First-principles data

| formula | symmetry | case | method | volume [Å³/atom] | experimental value |
|---|---|---|---|---|---|
| Au3Cu | I4/mmm | - | PET-MAD-S 1.6 (machine-learned potential) | 16.3 | Au3Cu (Pm-3m): volume 15.58 Å³/atom (diffraction) |
| C6N12O16 | P21/c | at 3 GPa | r²SCAN+D3(BJ) | 10.3 | C6N12O16 (P21/c) at ambient pressure: volume 12.14 Å³/atom (298 K, diffraction) |
| ordered Mg$_{0.6}$Hg$_{0.2}$Zn$_{0.2}$Te | R3m | - | HSE06 | 33.1 | - |
| In2ScAl5N8 | Cm | - | r²SCAN | 12.1 | - |
| ordered Ga$_{0.75}$Al$_{0.25}$P$_{0.25}$As$_{0.75}$ | Pmm2 | - | PET-OMat-S (machine-learned potential) | 23.0 | - |
| Nb (columbium) | Im-3m | - | r²SCAN+rVV10 | 17.9 | volume 17.98 Å³/atom (diffraction) |
| Ag$_2$U | Cmcm | - | PBEsol | 20.9 | - |
| K$_2$TiBr$_6$ (potassium hexabromotitanate(IV)) | I4/m | - | LAK | 31.1 | - |
| C$_{16}$H$_4$Br$_4$N$_4$ | P-1 | +3.6% biaxial strain parallel to (100) | HSE06+D3 | 14.8 | - |
| hcp Ru | P63/mmc | -0.75% uniaxial strain along [11-20] | EAM (force field) | 13.5 | unstrained Ru (P63/mmc): volume 13.57 Å³/atom (diffraction) |
| AlAu$_2$Zr | P6$_3$/mmc | -2.4% biaxial strain parallel to (0001) | LDA | 17.4 | - |
| B6PBi3Sb2 | P3m1 | - | LDA | 17.9 | - |